Comparing methods with experiment: direct gap

IrSi3P3 (Cm). Calculations give 2.52 eV with hybrid DFT (HSE06), 1.77 eV with DFT (PBE) and 2.09 eV with DFT (r2SCAN). In the lab it is 1.8 eV (smallest direct gap, powder, diffuse reflectance).

CuCrO2 (R-3m). Calculations give 3.51 eV with hybrid DFT (HSE06), 4.28 eV with PBE0 and 1.00 eV with DFT (LDA). Measurements give 3.24 eV (smallest direct gap, powder, 295 K, diffuse reflectance).

defect chalcopyrite HgGa2S4 (I-4). Calculations give 1.61 eV with DFT (PBEsol), 1.59 eV with DFT (LDA) and 3.33 eV with PBE0. Experiment gives 2.84 eV (smallest direct gap, thiogallate, 300 K, optical) and 2.85 eV (smallest direct gap, single crystal, 300 K, approximate, onset of direct transitions, Schottky barrier photosensitivity spectrum).

fluorite CdF2. Calculations give 6.35 eV with PBE0, 7.24 eV with GW (G0W0 from HSE06) and 3.37 eV with DFT (PBEsol). Measurements give 8.4 eV (smallest direct gap) and 8.7 eV (smallest direct gap).